DFT results

Crystal & Symmetry & observed & Method & Volume [A^3/atom] \\
\hline
Ge$_2$NbTi$_2$ & P4/mbm, #127 & - & SevenNet-0 (machine-learned potential) & 16.5 \\
Pd3Sn & I4/mmm & Pd3Sn (Pm-3m): volume 15.61 Å³/atom (diffraction) & DFT-r2SCAN & 16.0 \\
Bi2S2Se & Immm & - & DFT-PBEsol & 29.4 \\
CsRbSnBr6 & F-43m & - & MACE-MPA-0+D3(BJ) (machine-learned potential) & 34.7 \\
As$_2$NbTe$_2$V & C2/c, #15 & - & PET-OMat-S (machine-learned potential) & 20.2 \\
IrTi$_4$Zr & C2/m, #12 & - & DFT-r2SCAN & 17.3 \\
GeIn$_2$Pd$_5$ & Pbam, #55 & - & PET-OMat-S (machine-learned potential) & 16.6 \\
Cd3Zn2SeTe4 & Cm & - & DFT-PBEsol & 30.4 \\
GaInPSb & Cm, #8 & - & PET-MAD-S 1.6+D3(BJ) (machine-learned potential) & 26.7 \\
InGaAl10N10As2 & P1 & - & PET-OMat-S (machine-learned potential) & 12.8 \\
Pd$_3$S$_2$Tl$_2$ & R$\bar{3}$m, #166 & - & DFT-PBEsol & 19.4 \\
Ta5Au & Cmmm & - & DFT-r2SCAN & 17.7 \\
Ag$_3$Cs$_3$P$_2$ & R$\bar{3}$m, #166 & - & DFT-r2SCAN & 31.9 \\
AgAuK$_2$Te$_4$Zr & C222, #21 & - & DFT-r2SCAN & 33.6 \\
AlBaSn$_3$SrZn$_4$ & I2$_1$2$_1$2$_1$, #24 & - & PET-MAD-S 1.6 (machine-learned potential) & 23.9 \\
Pd$_3$SeTe$_3$ & Cm, #8 & - & HISS & 22.2 \\
AuIn$_6$Pd$_5$ & P2/m, #10 & - & DFT-PBEsol & 17.5 \\
NiO$_6$SbSr$_2$ & Fm$\bar{3}$m, #225 & - & optB88-vdW & 12.6 \\
Ga$_2$O$_4$Pb & Fd$\bar{3}$m, #227 & Ga2O4Pb (P1): volume 15.07 Å³/atom (diffraction) & DFT-HSE06 & 12.7 \\
CrV$_5$W$_2$ & I4/mmm, #139 & - & DFT-r2SCAN & 13.6 \\
Fe2P-type Pt2Ge & P-62m & - & DFT-r2SCAN & 15.5 \\
HgPo & Fm$\bar{3}$m, #225 & volume 30.52 Å³/atom (diffraction) & DFT-PBEsol & 29.2 \\
Ga$_2$InP$_2$Sb & Imm2, #44 & - & DFT-r2SCAN & 24.7 \\
CoNi$_3$Pt$_4$ & P1, #1 & - & DFT-r2SCAN & 13.2 \\